With GGA-PBE, we obtain for a (110) slab of L10 NiFe (10.7 Å film) a net moment of 1.70 μB/atom.
With r²SCAN, we obtain for cubic Fe3Al in Fm-3m, no. 225 a net moment of 1.84 μB/atom. Experiment gives Fe3Al (Fm-3m) a saturation moment per atom of 1.3 μB.
Calculations on a (100) slab of monoclinic Ni5Ag2 in C2/m, no. 12 (15.3 Å film) with GGA-PBE yield a net moment of 0.40 μB/atom.
Calculations on a (110) slab of orthorhombic FePtNi2 in Pmmm, no. 47 (6.3 Å film) with r²SCAN yield a net moment of 1.24 μB/atom.
With GGA-PBE, we obtain for CdCl2-type NiCl2 a net moment of 0.67 μB/atom.
With GGA-PBE, we obtain for a (001) slab of fcc Ni (10.4 Å film) a net moment of 0.66 μB/atom.
With GGA-PBEsol, we obtain for a (110) slab of cubic MnCo in Pm-3m, no. 221 (7.9 Å film) a net moment of 1.98 μB/atom.
Calculations on a (110) film of Mn2PdNi (about 8 Å thick (on the ordered crystal's own axes), with V for the outermost Mn) with GGA-PBEsol yield a net moment of 1.50 μB/atom.
With revPBE, we obtain for orthorhombic TiHfZrNbO8 in Pmmm, no. 47 a net moment of 0.05 μB/atom.
With GGA-PBE, we obtain for a (11-20) slab of hexagonal TiNbN2 in P-6m2, no. 187 (5.9 Å film) a net moment of 0.10 μB/atom.
Calculations on a (110) slab of tetragonal CoNiAl2 in P4/mmm, no. 123 (6.1 Å film) with GGA-PBEsol yield a net moment of 0.00 μB/atom.
Calculations on a (001) slab of tetragonal Li2MnCoAs2 in P-4m2, no. 115 (18.7 Å film) with GGA-PBE (remark: doubtful) yield a net moment of 0.26 μB/atom.
Calculations on a (110) film of PdNi3 (about 8 Å thick ({111} on the underlying cubic axes), with In for the outermost Pd) with r²SCAN yield a net moment of 0.51 μB/atom.
Calculations on monoclinic Cr2TiS4 in C2/m, no. 12 with GGA-PBEsol yield a net moment of 0.84 μB/atom.
Calculations on a sheet of TiFeI6 in R3 (1 layer) with DFT-LDA yield a net moment of 0.50 μB/atom.
With GGA-PBE, we obtain for a sheet of Ni2P2Se5S (remark: not the ground state) a net moment of 0.36 μB/atom.
Calculations on a sheet of V2Cl2FBr3 with r2SCAN+rVV10 yield a net moment of 0.50 μB/atom.
Calculations on RuFe2Ni in P4/mmm with GGA-PBE yield a net moment of 1.70 μB/atom.
Calculations on a sheet of monoclinic VCr2Se2Te4 in C2/m, no. 12 (1 layer) with rVV10 yield a net moment of 0.61 μB/atom.
With GGA-PBEsol, we obtain for a (110) slab of tetragonal CoCuAl2 in P4/mmm, no. 123 (10.2 Å film) a net moment of 0.10 μB/atom.
Calculations on a (110) slab of CsCl-type NiMn (12.2 Å film) with GGA-PBEsol yield a net moment of 2.15 μB/atom.
Calculations on the (10-11) surface of CoAl4 in R-3m (4.9 Å film) with GGA-PBE yield a net moment of 0.18 μB/atom.
Calculations on a (110) slab of tetragonal ZrCrRu2 in P4/mmm, no. 123 (4.5 Å film) with GGA-PBE yield a net moment of 0.51 μB/atom.
Calculations on FeB-type MnB with r²SCAN yield a net moment of 1.04 μB/atom. Measurements on MnB (Pnma) find a saturation moment per atom of 0.9153 μB (polycrystal, 96.2% dense, 5 K, SQUID magnetometry).